Computed values

DFT (PBEsol) predicts that rhombohedral TiNbC (R3m) (remark: without LO-TO splitting) has a highest phonon wavenumber at q = 0 (without LO–TO splitting) of 671 cm⁻¹.
hybrid DFT (HSE06) predicts that SrCaF4 (I41/amd) has a theoretical VBM–CBM gap of 9.10 eV.
DFT (PBEsol) gives Rb2MgI3Cl (Immm) a lowest zone-centre optic mode frequency (negative when imaginary) of 26.99 cm⁻¹, an average high-frequency dielectric constant of 3.326 and a directionally averaged long-wavelength refractive index of 1.824.
DFT (LDA) predicts that HfSe2I2 (C2/m) has a hole effective mass m_h* harmonically averaged over directions of 1.771 m_0.
DFT (r2SCAN) predicts that Ga2AlNSb2 (P3m1) has a volume of 23.1 Å3/atom.
RPA@r2SCAN predicts that KGeSb (P3m1) has a formation energy from the elements of -0.29 eV atom⁻¹.
DFT (r2SCAN) gives monoclinic TiV5 (P2/m) a volume of 13.9 Å3/atom.
hybrid DFT (HSE06) predicts that orthorhombic In2SnTeO8 (Cmmm) (external pressure of 2 GPa) has a theoretical minimum direct energy gap of 2.656 eV.
DFT (r2SCAN) gives tetragonal Pt2Si (I4/mmm) (uniaxial strain ∥ [001]: -2%) an a of 3.968 angstrom, a c lattice constant of 5.841 angstrom, a ρ_calc of 15.10 g cm⁻³, an average nearest-neighbor distance of 2.464 angstrom, a shortest Pt–X distance (X in the first shell) of 2.464 angstrom and a d_max from Pt to its first coordination shell of 2.920 angstrom. Experiment gives unstrained Pt2Si (α, ZrH2 type, I4/mmm) a = 3.933, c = 5.91 Å (at 34 at.% Si) and a density of 15.196 g/cm³ (at 34 at.% Si, X-ray density).
HSE06+D3(BJ) gives 1T-PtS2 (P-3m1) a theoretical VBM–CBM gap of 0.66 eV. In the lab, it shows a band gap of 0.95 eV.
PBEsol+SOC predicts that orthorhombic Na3TaSe2Po2 (Fmm2) (remark: doubtful: it includes the strain energy of another functional's geometry) has a formation energy from the elements of -0.59 eV atom⁻¹.
DFT (PBEsol) gives orthorhombic LiO3 (Imm2) a density of states within about 0.4 eV of the Fermi energy of 0.201 states/eV per atom.
DFT (r2SCAN) predicts that AlB2-type MnB2 (P6/mmm) (-0.75% uniaxial strain along [1-100]) has an average transverse strain of 0.129 %.
SevenNet-0 (machine-learned potential) gives KLiPdF6 (P312) a lowest zone-centre optic mode frequency (negative when imaginary) of 82.68 cm⁻¹.
DFT (PBEsol) predicts that SnGe4Si (Imm2) (at 3 GPa) (remark: doubtful: the gap is so narrow that the bands may be crossed or inverted) has a theoretical minimum direct energy gap of 0.042 eV.
DFT (PBEsol) gives orthorhombic ZrO2 (Pca2_1) (applied [001]–[010] shear of +1.2%) (remark: without LO-TO splitting) a highest phonon wavenumber at q = 0 (without LO–TO splitting) of 711 cm⁻¹. In the lab, unstrained ZrO2 (monoclinic, P21/c) shows a highest zone-centre phonon of 753 cm⁻¹ (powder, Raman spectroscopy).